Simulation summary

Crystal	Space group	Case	Theory	Volume per atom [Å^3/atom]	measured
NiAs-type TiAs	P63/mmc	-	r2SCAN+rVV10	17.5	-
LaRuCoAs2	I-4m2	-	HSE	18.0	-
SnGa₂MgO₆	No. 146	-	r²SCAN	10.4	-
PtAuRuTi	No. 47	-	TPSS	15.1	-
NiRhMo₂	No. 47	-	BEEF-vdW	14.1	-
Ge₆SiO₈	No. 216	-	GGA-PBEsol	15.8	-
BaAg2Al3	P6/mmm	-	r2SCAN+D3(BJ)-ATM	21.2	-
SrMg2Zn2	I4/mmm	-	PET-MAD-S 1.6 (machine-learned potential)	23.9	-
GaAu₃Ba	No. 107	-	SevenNet-l3i5 (machine-learned potential)	24.5	-
W₃V	No. 71	-	r²SCAN	15.2	-
Zn₃SrO₄	No. 221	-	rigid-ion Morse (force field)	11.7	-
9R-RuBaO₃	No. 166	-	HSE12s+SOC	13.7	volume 13.78 Å³/atom (diffraction)
ordered In₀.₇₅Ga₀.₂₅Sb₀.₂₅As₀.₇₅	No. 38	-	DFT-LDA	27.7	-
Ru₂FeNb₉	No. 12	-	r²SCAN	16.5	-
Ca₂CN₂BrI	No. 8	-	GGA-PBEsol	22.4	-
Al₄Co₅Ge	No. 123	-0.5% uniaxial strain along [001]	r²SCAN	11.4	-
Sb₄O₂S₂TeSe	No. 8	-	rVV10	24.9	-
Si₃Ge₁₁	No. 160	-	GGA-PBEsol	22.1	-
YRbS₂	No. 194	+2.25% biaxial strain in the (10-10) plane	PET-OMat-S (machine-learned potential)	28.5	unstrained YRbS2 (R-3m): volume 26.95 Å³/atom (302 K, diffraction)
InLa	No. 63	-	HSE	33.3	-
ordered KAl₀.₅In₀.₅O₂	No. 10	-	MACE-MPA-0+D3(BJ) (machine-learned potential)	13.0	-
ordered In₀.₂₅Ga₀.₂₅Al₀.₅P	No. 111	-	GFN1-xTB (tight binding)	22.7	-
PtCu	P4/mmm	-	r²SCAN	13.5	-
CsRb3Sr2Ca2As4	Fmm2	at 1.5 GPa	r²SCAN	35.6	-
PdMoTi₂	No. 123	-	PET-MAD-S 1.6 (machine-learned potential)	15.7	-
Li₂RbSbBr₆	No. 148	-0.8% biaxial strain in the (0001) plane	r²SCAN	34.2	-
YN	No. 194	-	PET-OMAD-S (machine-learned potential)	16.7	YN (Fm-3m): volume 14.50 Å³/atom (diffraction)
Al₈Au₃Pt	No. 221	-	PET-MAD-S 1.6 (machine-learned potential)	18.0	-
chalcopyrite ZnGeSb2	I-42d	+1.5% biaxial strain in the (001) plane	GGA-PBEsol	28.5	-
SnTi₃	No. 221	+0.5% uniaxial strain along [111]	HSE	17.9	-
Ga₂CuZr	No. 123	at 1.5 GPa	r²SCAN	15.8	-
Al₄NbTi₃	No. 12	-	GGA-PBEsol	15.9	-